First-principles data

EAM (force field) run on TaW2 (space group Fmmm) finished: average volume per atom = 16.4 Å³ per atom
PBE0 run on Ge2SeTe (space group R3m), (0001) in-plane biaxial strain of -1% finished: theoretical lowest direct band-gap energy E_dir = 1.079 eV
HSE06 run on rhombohedral BiFeO3 (space group R3c), -0.75% biaxial strain in the (0001) plane finished: theoretical lowest direct band-gap energy E_dir = 3.392 eV, maximum local spin moment = 4.124 μ_B; vs experiment: BiFeO3 (R3c): ordered moment 3.9 μB (for Fe, give or take 0.2, including the spin that spreads onto neighbouring oxygen, at 5 K, by inelastic neutron scattering, on a single crystal)
CHGNet 0.3.0 (machine-learned potential) run on ClHOZr (space group Pmm2), (001) in-plane biaxial strain of +1.6% (remark: doubtful: it relaxed to a cell whose proportions differ from the given one's by over 8%) finished: average volume per atom = 14.3 Å³ per atom
EAM (force field) run on CoNiPt (space group P3m1), uniaxially strained by -0.75% along [11-20] finished: average volume per atom = 12.2 Å³ per atom
PBE run on AlCu2GaS4 (space group P-3m1) finished: E_form = -0.54 eV per atom
PBE run on Cu2NiO3 (space group P4_2/mmc) finished: theoretical bandgap = 0.00 eV
EAM (force field) run on FeNi6Pt (space group P4/mmm) finished: polycrystalline shear modulus in the Voigt-Reuss-Hill approximation = 70.98 GPa, polycrystalline Young's modulus (Hill) = 188.9 GPa, elastic modulus C11 = 241.7 GPa, elastic modulus C12 = 158.3 GPa, elastic modulus C13 = 163.8 GPa, elastic modulus C33 = 218.4 GPa
PBEsol run on GeMg2O6Ti (space group R3), (0001) in-plane biaxial strain of +1% finished: theoretical bandgap = 3.20 eV
PET-OMAD-S (machine-learned potential) run on Ge3Si (space group C2/m), (100) in-plane biaxial strain of +0.8% (remark: without LO-TO splitting) finished: highest-frequency Γ mode without LO–TO splitting = 437 cm⁻¹
r2SCAN run on GePb3Sn2 (space group P3m1) finished: average volume per atom = 36.3 Å³ per atom
LDA run on Hf3N8Zr3 (space group Imm2) (remark: doubtful: it includes the strain energy of another functional's geometry) finished: E_form = -1.87 eV per atom